hexagonal MnPtGa (P63/mmc)
functional: MS2
formation energy from the elements: -0.6 eV atom⁻¹

Sc2Cu2Sr3O5S2 (I4/mmm, no. 139)
functional: DFT (r2SCAN)
average volume per atom: 15 Å³ per atom
measured: volume = 15.42 Å³/atom (diffraction)

inverse spinel cobalt ferrite (Imma, no. 74)
functional: r2SCANh
computed smallest direct band-gap energy Eg,dir: 1.43 eV

InI (indium(I) iodide) (Cmcm, no. 63)
functional: SCAN
lattice constant a: 4.858 Å
b-axis length: 12.923 Å
unit cell dimension c: 4.835 Å
measured: a = 4.75, b = 12.76, c = 4.91 Å (diffraction, on the paper's own axes)

tausonite (strontium titanate)
functional: DFT-PBE
computed smallest direct band-gap energy Eg,dir: 2.19 eV
measured: smallest direct gap = 3.75 eV (perovskite, ellipsometry)

zabuyelite (lithium carbonate)
functional: SCAN
lattice constant a: 8.310 Å
b-axis length: 4.963 Å
unit cell dimension c: 6.101 Å
lattice angle β: 114.42 deg
measured: a = 8.345, b = 4.975, c = 6.16 Å (4 K, neutron powder diffraction, on the paper's own axes)

cesium tin(IV) iodide double perovskite
functional: r2SCAN+rVV10
formation energy from the elements: -1.1 eV atom⁻¹

h-holmium manganite
functional: revPBE+D3
remark: 4f levels left out
computed energy band gap: 0.6 eV
measured: optical gap = 1.35 eV (powder, absorption edge)

orthorhombic silicon disulfide, at the r2SCAN+rVV10 geometry
functional: diffusion Monte Carlo
energy of cohesion: 4.34 eV atom⁻¹
measured: cohesive energy = 4.21 eV per atom (heats of formation)

AuBe5-type ZrNi5 (F-43m)
functional: vdW-DF3-opt2
magnetic moment per atom: 0.0 μB/atom

TaNi3 (P21/m)
functional: BEEF-vdW
lattice constant a: 4.563 Å
b-axis length: 5.147 Å
unit cell dimension c: 8.683 Å
lattice angle β: 100.80 deg
measured: a = 4.532, b = 5.125, c = 8.632 Å (quoted cell, on the paper's own axes)

D03 GaFe3 (Fm-3m, no. 225)
functional: RPBE
formation energy from the elements: -0.1 eV atom⁻¹

monazite-(Nd) (neodymium phosphate)
functional: LAK
incompressibility: 127 GPa
measured: bulk modulus = 127 GPa (polycrystal)

W18O49 (P2/m)
functional: DFT (r2SCAN)
lattice constant a: 14.055 Å
b-axis length: 3.785 Å
unit cell dimension c: 17.722 Å
lattice angle β: 110.66 deg
measured: a = 18.329, b = 3.784, c = 14.037 Å (polycrystal, powder X-ray diffraction, on the paper's own axes)

MnCu6La4S10 (P-1, no. 2)
functional: vdW-DF-cx
computed energy band gap: 0.9 eV

CoP2 (cobalt diphosphide) (P21/c, no. 14), single point on the r2SCAN geometry
functional: HSE06 with spin-orbit coupling
computed energy band gap: 0.8 eV
measured: band gap = 0.34 eV (powder, temperature dependence of resistivity)

alpha-strontium aluminate, single point on the r2SCAN geometry
functional: HISS
computed smallest direct band-gap energy Eg,dir: 6.98 eV
measured: band gap = 6.5 eV

sylvite (potassium chloride)
functional: AM05
shear modulus (isotropic average): 9.11 GPa
polycrystalline elastic modulus E: 22.9 GPa
isotropic Poisson's ratio: 0.255
stiffness matrix element C11: 34.6 GPa
stiffness matrix element C12: 6.1 GPa
stiffness matrix element C13: 6.1 GPa
measured: shear modulus = 9.59 GPa (rock salt, single crystal, 298 K, Hill average of single-crystal elastic constants, ultrasonic pulse), Young's modulus = 24 GPa (298 K, forged single crystal), Poisson's ratio = 0.278 (NaCl structure, polycrystal, 298 K, Voigt-Reuss-Hill average of single-crystal constants, from single-crystal elastic constants), C11 = 40.69 GPa (cubic, single crystal, 298 K), C12 = 6.9 GPa (cubic, single crystal, 298 K, adiabatic)

P2Se5 (phosphorus pentaselenide) (P21/c, no. 14)
functional: DFT (r2SCAN)
lattice constant a: 7.068 Å
b-axis length: 21.153 Å
unit cell dimension c: 5.972 Å
lattice angle β: 114.13 deg

double perovskite strontium aluminum niobate
functional: revPBE
lattice constant a: 7.900 Å
measured: a = 7.786 Å (experimental cell edge)

brucite Mg(OH)2 (P-3m1)
functional: MS2
formation energy from the elements: -1.8 eV atom⁻¹
measured: formation enthalpy = -924.66 kJ/mol (298 K)

AlB2-type scandium diboride
functional: PBE+D3
stiffness matrix element C33: 393 GPa
stiffness matrix element C44: 200 GPa
stiffness matrix element C66: 238 GPa

CuMg2 (Fddd, no. 70)
functional: DFT (r2SCAN)
lattice constant a: 5.221 Å
b-axis length: 8.960 Å
unit cell dimension c: 18.200 Å
measured: a = 5.29, c = 18.33 Å (on the paper's own axes)

In6S7 (P21/m)
functional: revTPSS
average volume per atom: 23 Å³ per atom
measured: volume = 22.86 Å³/atom (diffraction)

Pb2MnO4 (P-421c)
functional: BLYP
remark: in its own antiferromagnetic order
magnetic moment per atom: 0.0 μB/atom

CoB (cobalt monoboride) (Pnma, no. 62)
functional: BEEF-vdW
formation energy from the elements: -0.3 eV atom⁻¹

B2 cesium bromide
functional: vdW-DF2
remark: without LO-TO splitting
top zone-centre optical mode: 68 cm⁻¹
measured: highest zone-centre phonon = 76.39 cm⁻¹ (measured phonon dispersion)

orthorhombic yttrium fluoride (Pnma, no. 62)
functional: DFT (r2SCAN)
average volume per atom: 12 Å³ per atom
measured: volume = 11.95 Å³/atom (diffraction)

MnP-type nickel monosilicide
functional: hybrid DFT (HSE06)
formation energy from the elements: -0.5 eV atom⁻¹
measured: formation enthalpy = -20.5 kcal/mol, or -0.444 eV/atom (298 K, listed as formation energy)

Ta2NiS5 (tantalum nickel sulfide) (Cmcm, no. 63)
functional: PBE+D3
lattice constant a: 3.375 Å
b-axis length: 11.969 Å
unit cell dimension c: 15.022 Å
measured: a = 3.415, b = 12.146, c = 15.097 Å (orthorhombic, earlier experimental structure determination, on the paper's own axes)

B1 chromium nitride
functional: rev-vdW-DF2
remark: without LO-TO splitting
top zone-centre optical mode: 544 cm⁻¹
measured: CrN (Fm-3m): highest zone-centre phonon = 403 cm⁻¹ (film, 300 K, far-infrared ellipsometry)

scacchite (manganese(II) chloride)
functional: vdW-DF3-opt2
remark: in its own antiferromagnetic order
magnetic moment per atom: 0.0 μB/atom